- tetragonal Ca2MgNi4Al3 [No. 115], uniaxial strain ε = -0.8% along [001]: GGA-PBEsol volume 17.0 Å³/atom
- orthorhombic Zr3NiGe2Si2 [No. 25], under 5 GPa pressure: PET-OMat-S (machine-learned potential) volume 16.7 Å³/atom
- Rb4PtAs2 [R-3m], at 1.5 GPa: r²SCAN volume 37.1 Å³/atom
- Sn4SiCGe4 [P1]: GFN1-xTB (tight binding) volume 23.2 Å³/atom
- tetragonal Y2CoNi4Si3 [No. 115], under 6 GPa pressure: GGA-PBEsol volume 13.8 Å³/atom
- trigonal SnSb4Te7 [No. 164]: DFT-LDA volume 31.2 Å³/atom
- hexagonal Sc3Ir2Ag3 [No. 189]: GGA-PBEsol volume 17.8 Å³/atom
- Mo3GeSi5 [I4mm], -1% biaxial strain in the (110) plane: GGA-PBEsol volume 13.3 Å³/atom
- tetragonal Hf2IrPtCu2Al2 [No. 115]: r²SCAN volume 15.4 Å³/atom
- tetragonal Nb2Mo5 [No. 139]: HSE12s volume 15.9 Å³/atom
- cubic EuRh2 [No. 227], -2.4% equibiaxial strain in (001): GGA-PBEsol volume 17.3 Å³/atom; vs lab value: unstrained EuRh2 (Fd-3m): volume 17.73 Å³/atom (diffraction)
- monoclinic NbPt3S8 [No. 12]: r²SCAN+rVV10 volume 19.5 Å³/atom
- monoclinic In2PAs [No. 6], +1.5% equibiaxial strain in (100): PET-OMAD-S (machine-learned potential) volume 27.3 Å³/atom
- hexagonal HfCuGa [No. 189]: r²SCAN volume 15.8 Å³/atom
- orthorhombic InCuSn8 [No. 21]: r²SCAN volume 26.1 Å³/atom
- cubic Ti7GaN2 [No. 225]: MACE-MPA-0 (machine-learned potential) volume 14.2 Å³/atom
- cubic krypton [No. 225], under 8 GPa pressure: BEEF-vdW volume 30.6 Å³/atom
- triclinic C10H12N2O4 [No. 2]: r²SCAN+D3(BJ) volume 8.6 Å³/atom; vs lab value: volume 9.23 Å³/atom (294 K, diffraction)
- tetragonal Sc5Sb4Se [No. 87]: PET-OMat-S (machine-learned potential) volume 24.6 Å³/atom
- trigonal LiHf2Cl6 [No. 162], under 2 GPa pressure: AM05 volume 20.5 Å³/atom
- bixbyite indium(III) oxide [No. 206], +0.75% equibiaxial strain in (111): r²SCAN volume 13.3 Å³/atom; vs lab value: unstrained In2O3 (Ia-3): volume 12.94 Å³/atom (diffraction)
- D019 Ti3Sn [P63/mmc], +2% biaxial strain in the (0001) plane: r²SCAN volume 18.3 Å³/atom
- trigonal Ca3Au2Zn2Sb4 [No. 164], +1.2% equibiaxial strain in (0001): r²SCAN volume 26.2 Å³/atom
- Ge2Te2Se [Cmc21]: SevenNet-l3i5 (machine-learned potential) (remark: doubtful: it relaxed to a cell whose proportions differ from the given one's by over 8%) volume 27.4 Å³/atom
- anti-ThCr2Si2-type Gd2BiO2, -2% equibiaxial strain in (001): CHGNet 0.3.0 (machine-learned potential) volume 20.5 Å³/atom
- orthorhombic Hf4Ni3Co [No. 47]: GGA-PBEsol volume 15.3 Å³/atom
- MnCu4Sn [R3m]: GGA-PBEsol volume 13.5 Å³/atom
- tetragonal NbW4Mo5 [No. 123]: DFT-LDA volume 15.4 Å³/atom
- rhombohedral Y3Cd2Al7 [No. 166]: GGA-PBEsol volume 19.8 Å³/atom
- tetragonal calcium squarate [No. 141]: MACE-MPA-0 (machine-learned potential) volume 14.0 Å³/atom
- monoclinic Sr2Al3GaSe8 [No. 6]: N12 volume 26.3 Å³/atom
- β-InSe [P63/mmc], at 0.5 GPa: rev-vdW-DF2 volume 29.5 Å³/atom